compound & space group & case & theory & remark & result & measured \\
\hline
ZrTiAs2Se2 & #12 & - & DFT-LDA & - & DOS near E_F (about ±0.4 eV) 0.230 states/eV per atom & - \\
BaZn2Si & #194 & - & HSEsol & - & DOS near E_F (about ±0.2 eV) 0.351 states/eV per atom; energy relative to the R3m phase 21.17 meV/atom & - \\
Ta2Mn3Al & #65 & +2.4% biaxial strain in the (001) plane & DFT (PBEsol) & - & longest Al–neighbour distance in the first coordination sphere 2.998 Å; ε_zz (z normal to the (001) plane) -1.689 % & - \\
Al8P2As4BiSb & #121 & on the lattice of Ga8P2As4BiSb & r2SCAN meta-GGA & - & average nearest-neighbor distance 2.466 Å; average nearest-neighbor distance at the 4-coordinate Al site 2.494 Å & - \\
CuN3 & #141 & - & r²SCAN+rVV10 & - & cell length a 7.819 Å; c lattice constant 5.845 Å; density ρ 3.924 g/cm3; average nearest-neighbor distance 1.372 Å; shortest Cu–neighbor distance in the first coordination shell 1.931 Å; longest Cu–neighbour distance in the first coordination sphere 1.931 Å & CuN3 (tetragonal, I41/a): density = 3.26 g/cm³ (298 K) \\
MoTlO4 & #65 & - & HSE06 hybrid DFT & doubtful & calculated E_g 1.10 eV & - \\
CaFeTeO6 & #149 & spins up-up-down & LDA+U & - & net magnetic moment μ 0.15 Bohr magnetons per atom & - \\
PbAt2 & #166 & - & HSE06 hybrid DFT & - & calculated lowest direct band-gap energy E_dir 2.068 eV & - \\
Mo4Ag & #87 & - & EAM (force field) & - & average volume per atom 16.2 Å³ per atom & - \\
Sc5Ag4In & #123 & - & r²SCAN-L & - & DOS near E_F (about ±0.2 eV) 0.824 states/eV per atom & - \\
TiGaBr6 & R-3 & - & DFT (PBEsol) & - & lowest zone-center optical phonon frequency (negative if imaginary) 52.36 cm^-1 & - \\
Cu2ZnGeS4 & Ama2 & +1.5% biaxial strain in the (100) plane & DFT (PBEsol) & - & DOS near E_F (about ±0.4 eV) 0.316 states/eV per atom; strain energy per atom 2.108 meV/atom; half-trace of the in-plane stress tensor (compression negative) 1.204 GPa & - \\
MgZn4Se4Te & #160 & - & DFT (PBEsol) & - & formation energy -0.66 eV per atom & - \\
WAu3 & Pmmn & - & DFT (PBEsol) & - & DOS near E_F (about ±0.2 eV) 1.081 states/eV per atom & - \\
V2CrCu & #123 & - & HSE06 hybrid DFT & - & average volume per atom 12.2 Å³ per atom & - \\
Fe2S3 & #11 & - & PET-OMat-S (machine-learned potential) & - & average volume per atom 14.5 Å³ per atom & - \\
NbSe & Cmcm & - & DFT (PBEsol) & - & Debye temperature Θ_D from the average sound velocity 409.5 K & - \\
Mg2GdPd & #139 & - & DFT (PBEsol) & - & density ρ 6.462 g/cm3; average nearest-neighbor distance 2.967 Å; cell length a 4.941 Å; c lattice constant 6.573 Å; average nearest-neighbor distance at the 8-coordinate Pd site 2.967 Å & - \\
PtRu8 & I4/mmm & - & DFT (PBEsol) & - & K_0 336 GPa & - \\
ordered Ba0.25Ca0.75O & #65 & at 4.5 GPa & r²SCAN-L & - & average volume per atom 15.0 Å³ per atom & - \\
C15H15N3O2 & P-1 & - & rVV10 & - & average volume per atom 9.1 Å³ per atom & volume = 9.46 Å³/atom (120 K, diffraction) \\
Pt5PdCo6 & #71 & +2.4% biaxial strain in the (001) plane & DFT (PBEsol) & - & average volume per atom 13.2 Å³ per atom & - \\
CoRu7 & #225 & - & r2SCAN meta-GGA & - & DOS near E_F (about ±0.2 eV) 0.981 states/eV per atom & - \\
RbSc5Te8 & #12 & +2% uniaxial strain along [100], other dimensions held & r2SCAN meta-GGA & - & strain energy per atom 2.039 meV/atom; uniaxial stress σ (positive in tension) 1.068 GPa & - \\
ZnMg4S2Se3 & #119 & - & HSE06 hybrid DFT & - & calculated lowest direct band-gap energy E_dir 3.626 eV & - \\
ScHOSe & #11 & - & SevenNet-0 (machine-learned potential) & without LO-TO splitting & top zone-centre optical mode 3594 cm^-1 & - \\
GaSc4N5 & R-3m & - & PET-OMat-S (machine-learned potential) & - & Voigt–Reuss–Hill shear modulus 108.0 GPa; Young's modulus (Voigt–Reuss–Hill average) 274.1 GPa; stiffness matrix element C11 388.5 GPa; stiffness matrix element C12 121.4 GPa; stiffness matrix element C13 89.71 GPa; stiffness matrix element C33 400.7 GPa & - \\
LiVRhTl & F-43m & - & EV93 & doubtful & average electronic part of the relative permittivity 40.36; directionally averaged long-wavelength refractive index 6.353 & - \\
ordered Ge1.5Si1.5N4 & #146 & - & AM05 & - & calculated lowest direct band-gap energy E_dir 3.182 eV & - \\
K3CeSb2S8 & #14 & - & MACE-MPA-0 (machine-learned potential) & - & K_0 11 GPa & - \\
ZrNb2C2 & #71 & - & DFT (PBEsol) & - & K_0 209 GPa & - \\
SrBaNb2O6 & #123 & - & DFT (PBEsol) & - & formation energy -3.00 eV per atom & - \\